Calculated properties

| Formula | Space group | Theory | ΔEf [eV per atom] | expt. |
|---|---|---|---|---|
| YNiSi₂ (yttrium nickel silicide) | #63 | r2SCAN | -0.87 | - |
| Y₃Al₄C₅ (yttrium aluminum carbide) | #156 | r2SCAN | -0.28 | - |
| Ti₃CuC₂ MAX phase | - | r2SCAN | -0.67 | - |
| C14 Laves phase ScTc2 | P63/mmc | PBE | -0.29 | - |
| LiRu₂Ge₂ (lithium ruthenium germanide) | #38 | r2SCAN | -0.14 | - |
| Ni7Cd2B7 | Cmcm | r2SCAN | -0.19 | - |
| ThTc₂B₂ (thorium technetium boride) | #70 | PBEsol | -0.33 | - |
| CdI (cadmium iodide) | #164 | r2SCAN+D4 | -0.50 | - |
| LaThPbSb (lanthanum thorium lead antimonide) | #25 | PBEsol | -0.75 | - |
| RbKPt4 | F-43m | r2SCAN+rVV10 | -0.17 | - |
| Sr₂CrNpO₆ (strontium chromium neptunium oxide) | #87 | r2SCAN+U | -3.16 | - |
| kyawthuite (BiSbO₄) | #15 | r2SCAN+rVV10 | -1.59 | - |
| Ruddlesden-Popper Cs₂CdCl₄ | - | r2SCAN+rVV10 | -2.01 | formation enthalpy = -1326 kJ/mol (powder, 298.1 K, solution calorimetry) |
| PdPb₃ intermetallic | #64 | r2SCAN+rVV10 | -0.18 | - |
| LaNi₂P₂ (lanthanum nickel phosphide) | #139 | PBE | -1.01 | - |
| MoSi2-type Zr₂Pd | - | r2SCAN | -0.49 | - |